Computed values

| Compound | Space group | Case | experimental value | Theory | Remark | Result |
|---|---|---|---|---|---|---|
| Bi3 Sb1 Te6 | - | 2D sheet | - | PBE | - | theoretical minimum direct energy gap 1.163 eV |
| In1 N6 Sc5 | P2/m, no. 10 | +2.4% equibiaxial strain in (001) | - | PBEsol | - | a-axis length 5.640 Å; unit-cell edge length b 3.262 Å; c lattice constant 7.689 Å; D_calc 4.973 g/cm³; mean nearest-neighbour distance 2.249 Å; distance from nitrogen to the closest atom in its first coordination shell 2.213 Å |
| Al1 In1 N4 Y2 | Cm, no. 8 | - | - | PET-OMAD-S+D3(BJ) (machine-learned potential) | without LO-TO splitting | maximum zone-center phonon frequency (no LO-TO splitting) 645 cm-1 |
| Nb2RuCu | P4/mmm | - | - | PBEsol | - | density of states within about 0.2 eV of the Fermi energy 0.807 states/eV per atom; mean Fermi velocity ⟨vF⟩ 3.233 10⁵ m/s |
| wurtzite AlP | - | - | AlP (zincblende, F-43m): smallest direct gap = 3.62 eV (298 K) | PBE0 | - | theoretical minimum direct energy gap 3.946 eV |
| Si4 Ta1 Ti1 | Amm2, no. 38 | - | - | PBE | - | atomic volume 15 Å³/atom |
| Ni1 Sn2 Zn1 | P-3m1, no. 164 | -3% equibiaxial strain in (0001) | - | SevenNet-l3i5 (machine-learned potential) | without LO-TO splitting | maximum zone-center phonon frequency (no LO-TO splitting) 198 cm-1 |
| Ge1 Ir1 Pt1 Si1 | Pm, no. 6 | - | - | PBE | - | density of states within about 0.2 eV of the Fermi energy 0.160 states/eV per atom |
| As2 K4 Zn1 | R-3m, no. 166 | - | - | PET-MAD-S 1.6 (machine-learned potential) | - | compression modulus 17 GPa |
| Al1 Ga1 P2 | P3m1, no. 156 | uniaxial strain ε = -1.6% along [0001] | - | GFN1-xTB (tight binding) | without LO-TO splitting | maximum zone-center phonon frequency (no LO-TO splitting) 371 cm-1 |
| Li2Ag | P6/mmm | - | - | r2SCAN | - | density of states within about 0.2 eV of the Fermi energy 0.318 states/eV per atom; mean Fermi velocity ⟨vF⟩ 8.660 10⁵ m/s |
| Al1 Ni1 Pt1 | P3m1, no. 156 | - | - | PBE | - | density of states within about 0.2 eV of the Fermi energy 0.665 states/eV per atom; mean Fermi velocity ⟨vF⟩ 4.439 10⁵ m/s; polarization-averaged intraband plasma energy 5.829 eV; in-plane Drude plasma frequency 6.419 eV; ωp ∥ c 4.420 eV; orientation-averaged ρλ product 8.626 10⁻¹⁶ Ω m² |
| Al2 As1 B4 N5 | P3m1, no. 156 | - | - | PBE+D3(BJ) | - | atomic volume 11 Å³/atom |
| InBN2 | Pmn21 | - | - | LDA | - | enthalpy of formation -0.4 eV/atom |
| In4AlGaAs4Sb2 | P3m1 | -2.4% uniaxial strain along [1-100] | - | PBEsol | - | a-axis length 4.257 Å; c lattice constant 21.20 Å; D_calc 5.396 g/cm³; mean nearest-neighbour distance 2.569 Å; distance from indium to the closest atom in its first coordination shell 2.624 Å; largest In–ligand distance in the first coordination shell 2.824 Å |
| Mg1 S6 Zn5 | R3, no. 146 | - | - | BLYP | - | atomic volume 22 Å³/atom |
| O6 Se2 Ti1 Zr3 | Pm, no. 6 | - | - | rSCAN | - | theoretical minimum direct energy gap 1.369 eV |
| B1 N2 Na3 | P2_1/c, no. 14 | - | volume = 13.87 Å³/atom (diffraction) | PET-OMat-S (machine-learned potential) | - | atomic volume 14 Å³/atom |
| Al1 Ge1 Mn3 | Pm-3m, no. 221 | external pressure of 10 GPa | - | PBE | - | a-axis length 4.342 Å; D_calc 5.363 g/cm³; mean nearest-neighbour distance 2.351 Å; mean bond length between the Ge site and its 6 nearest neighbours 2.171 Å |
| Fe5 Ni3 | C222, no. 21 | +2% equibiaxial strain in (001) | - | SevenNet-0 (machine-learned potential) | - | strain-induced change in total energy 6.567 meV atom⁻¹; mean in-plane stress σ∥ (positive = tensile) 4.540 GPa |
| berlinite (AlPO4) | P3_121, no. 152 | external pressure of 15 GPa | AlPO4 (berlinite (α-quartz type), P3121) at ambient pressure: a = 4.942, c = 10.97 Å (298 K, X-ray diffraction); AlPO4 (hexagonal, P3121) at ambient pressure: density = 2.59 g/cm³ (298 K) | PBEsol | - | a-axis length 4.450 Å; c lattice constant 10.52 Å; D_calc 3.368 g/cm³; mean nearest-neighbour distance 1.570 Å; distance from aluminum to the closest atom in its first coordination shell 1.733 Å; largest Al–ligand distance in the first coordination shell 1.759 Å |
| Al1 In2 N6 Y3 | P31m, no. 157 | - | - | PET-OMat-S (machine-learned potential) | - | elastic stiffness c44 51.64 GPa; isotropic Poisson ratio (VRH) 0.331; aggregate compressional wave velocity VP 5.845 km s⁻¹; polycrystalline transverse sound velocity 2.941 km s⁻¹; Debye temperature derived from elastic moduli 388.5 K |
| S1 Se7 Ti4 | P3m1, no. 156 | - | - | r2SCAN+D3(BJ) | - | atomic volume 22 Å³/atom |
| PdTaNbS6 | - | sheet, +4% biaxial strain in its plane | - | SevenNet-0 (machine-learned potential) | - | strain-induced change in total energy 28.25 meV atom⁻¹; average in-plane stress (tensile positive) 3.172 N/m |